Computed values

crystal & space group & case & method & remark & result & expt. \\
\hline
SbTaO4 & Pmn21 & - & WC & - & calculated E$_g$ 2.08 eV & SbTaO4 (phase not stated): band gap = 3.7 eV (powder) \\
monoclinic zinc metasilicate & #8 & - & PBE+D3(BJ) & - & volume per atom 10.1 Å³ per atom & ZnSiO3 (C2/c): volume = 11.05 Å³/atom (diffraction) \\
rhombohedral ordered InP$_{0.5}$As$_{0.5}$ & #160 & - & LAK & - & volume per atom 28.3 Å³ per atom & - \\
LaAgSTe & P21/c & - & DFT-PBE & - & volume per atom 25.7 Å³ per atom & - \\
hexagonal calcium iodide & #186 & - & HSE06@PBE & - & calculated E$_g$ 4.61 eV & CaI2 (P-3m1): band gap = 6.0 eV \\
orthorhombic Mo$_3$NbTi$_2$ & #65 & +2.4% equibiaxial strain in (001) & DFT-PBEsol & - & calculated E$_g$ 0.00 eV & - \\
AuTeI & P21/c & - & optB88-vdW & - & electron band mass 0.80 mₑ & - \\
rock-salt SnSb & Fm-3m & - & DFT-PBEsol & - & volume per atom 28.3 Å³ per atom & volume = 28.79 Å³/atom (diffraction) \\
GeSi3C4 & P3m1 & on the lattice of PbSi3C4 & DFT-PBE & - & calculated E$_g$ 1.97 eV & - \\
In3Al2PSb4 & R3m & - & MACE-MPA-0 (machine-learned potential) & - & frequency of the lowest Γ-point optical mode (negative values denote imaginary frequencies) 28.31 cm-1 & - \\
AlB2-type hafnium diboride & #191 & uniaxially strained by -1.5% along [0001] & PET-OMat-S (machine-learned potential) & - & frequency of the lowest Γ-point optical mode (negative values denote imaginary frequencies) 448.0 cm-1 & - \\
tetragonal ordered Hf$_{0.5}$Zr$_{0.5}$S$_2$ & #115 & - & DFT (LDA) & - & frequency of the lowest Γ-point optical mode (negative values denote imaginary frequencies) -60.54 cm-1 & - \\
InAlPAs & P3m1 & - & DFT-PBEsol & - & frequency of the lowest Γ-point optical mode (negative values denote imaginary frequencies) 57.34 cm-1 & - \\
monoclinic CdSbTe$_3$ & #12 & - & optB88-vdW & doubtful & D(E) averaged from about 0.2 eV below to about 0.2 eV above E$_F$ 0.285 states/eV per atom & - \\
rhombohedral Ag$_2$PSe & #166 & - & PBE+D3 & - & enthalpy of formation 0.16 eV atom⁻¹ & - \\
brunogeierite (Fe$_2$GeO$_4$) & - & uniaxially strained by +1.6% along [111] & CHGNet 0.3.0 (machine-learned potential) & - & strain energy E$_s$ 0.870 meV/atom; uniaxial normal stress (compression negative) 1.545 GPa & - \\
Li2HfMoO6 & R3 & +1.6% biaxial strain in the (0001) plane & DFT-PBEsol & - & strain energy E$_s$ 4.918 meV/atom; average in-plane normal stress (+ tensile, − compressive) 4.618 GPa & - \\
GeSe & P63mc & - & DFT (LDA) & doubtful: it includes the strain energy of another functional's geometry & total energy with respect to the NaCl-type structure 198.1 meV/atom & - \\
monoclinic AlGaO$_3$ & #8 & +0.75% equibiaxial strain in (001) & PBE0@PBE & - & calculated E$_g$ 5.65 eV & AlGaO3 (alloy, R-3c): band gap = 6.45 eV (film, XPS energy-loss onset) \\
monoclinic Al$_3$GaIn$_2$P$_6$ & #8 & - & PET-OMat-S (machine-learned potential) & - & enthalpy of formation -0.44 eV atom⁻¹ & - \\
monoclinic Al$_2$NiPt & #4 & -0.8% equibiaxial strain in (010) & DFT-PBEsol & doubtful & D(E) averaged from about 0.2 eV below to about 0.2 eV above E$_F$ 0.220 states/eV per atom & - \\
orthorhombic FeLiO$_4$V & #63 & - & PBE+U & - & magnetization M 0.00 μB/atom & - \\
SrPt2BiP & I4mm & - & DFT-r2SCAN & - & volume per atom 22.2 Å³ per atom & - \\
PtNiGeSi & Pmc21 & - & LAK & - & D(E) averaged from about 0.2 eV below to about 0.2 eV above E$_F$ 0.249 states/eV per atom & - \\
rock-salt CdS & Fm-3m & started as Pmmn & DFT-HSE06 & - & calculated E$_g$ 1.25 eV & CdS (wurtzite, zincblende): band gap = 2.42 eV (300 K, direct) \\
tetragonal Co$_6$FePt$_7$ & #123 & external pressure of 10 GPa & vdW-DF-cx & - & D(E) averaged from about 0.4 eV below to about 0.4 eV above E$_F$ 1.168 states/eV per atom; spin polarization near E$_F$ -51.71 %; largest atomic spin magnetic moment 2.829 μ_B & - \\
Ni2SSe & P-6m2 & - & DFT-PBEsol & - & frequency of the lowest Γ-point optical mode (negative values denote imaginary frequencies) 98.02 cm-1 & - \\
orthorhombic Al$_2$Ti & #65 & -1.5% equibiaxial strain in (001) & DFT-r2SCAN & - & D(E) averaged from about 0.2 eV below to about 0.2 eV above E$_F$ 0.370 states/eV per atom & - \\
WGeSi & I4mm & +1.5% biaxial strain in the (001) plane & DFT-PBEsol & - & volume per atom 14.5 Å³ per atom & - \\
trigonal Al$_6$C$_{10}$Hf$_3$Zr$_3$ & #156 & +1.5% equibiaxial strain in (11-20) & DFT-PBE & - & D(E) averaged from about 0.4 eV below to about 0.4 eV above E$_F$ 0.093 states/eV per atom; strain energy E$_s$ 7.076 meV/atom; average in-plane normal stress (+ tensile, − compressive) 6.174 GPa & - \\
orthorhombic Nd$_4$O$_8$PbSr & #38 & +3% equibiaxial strain in (010) & DFT-PBE & doubtful: the reference from which the result counts may be unsound & strain energy E$_s$ -2.246 meV/atom & - \\
orthorhombic NbO$_6$Pb$_2$Sc & #25 & - & DFT-PBEsol & doubtful & electron band mass 0.90 mₑ & - \\